We ran rigid-ion Morse (force field) on Ba4Zr3TiO12 (Im-3m, cubic) and found that its mixing energy relative to BaTiO3 and BaZrO3 in the Pm-3m structure is 2.802 meV atom⁻¹.
When a thin film exposing the (010) face of TaW (thickness ≈ 12 Å, indexed as {110} in the underlying cubic cell, Ti substituted for the outermost Ta) is calculated with DFT-PBE, the calculated VBM–CBM gap is 0.0 eV.
We ran DFT-PBEsol on Zn substituting for Al (site 2 of 3) in Ru8CuAl7 (I4/mmm) (1 in 14) and found that its N(E) within ~0.4 eV of E_F is 0.850 states/eV per atom.
When GaAl2Sb3(11-20) (P3m1, trigonal) (8.7 Å thin film) is calculated with DFT-PBEsol, the electron affinity is 4.2 eV.
We ran DFT-PBE on the (001) facet of MnGe (manganese monogermanide) (P213, cubic) (4.8 Å thin film) and found that its avg. NN distance r_NN is 2.453 Å, its film thickness (nucleus to nucleus) is 3.108 Å and its shortest nearest-neighbor distance is 2.453 Å.
We ran rev-vdW-DF2 on a sheet of 3R-MoTe2 (R3m) (3 layers) (remark: doubtful) and found that its electron affinity is 4.1 eV. When MoTe2 (P63/mmc) is measured, the electron affinity is 4.14 eV (film, 5.6 nm, UPS valence edge combined with the Tauc gap).
When AgTaS3 (Cmcm, orthorhombic) is calculated with DFT-PBE, the N(E) within ~0.4 eV of E_F is 0.061 states/eV per atom.
We ran DFT-PBEsol on Ga3AlIn2Sb6 (Cm, monoclinic) (remark: doubtful: the cell and its end members may not have kept one structure) and found that its mixing energy relative to GaAlSb2 and GaInSb2 in the Cm structure is 5.207 meV atom⁻¹.
When Bi2Sb2Se3S3 (Cm, monoclinic) is calculated with PET-MAD-S 1.6+D3(BJ) (machine-learned potential), the VRH shear modulus G is 22.26 GPa, the polycrystalline Young's modulus (Hill) is 55.88 GPa and the Γ-point frequency of the computational cell's topmost phonon branch is 249.4 cm-1.
When Ga incorporated on the Zn sublattice (site 1 of 2) in CdZn2O3 (P3m1, trigonal) (sublattice concentration 1/8) is calculated with DFT-PBEsol, the calculated gap between the highest occupied and lowest unoccupied levels is 0.000 eV.
We ran DFT-PBEsol on CoWP(010) (Pnma, orthorhombic) (5.6 Å thin film) and found that its N(E) within ~0.2 eV of E_F is 0.938 states/eV per atom.
When rocksalt lanthanum monosulfide(001) (Fm-3m, cubic) (14.5 Å thin film) is calculated with DFT-PBEsol, the avg. NN distance r_NN is 2.851 Å, the film thickness (nucleus to nucleus) is 11.84 Å and the shortest nearest-neighbor distance is 2.777 Å.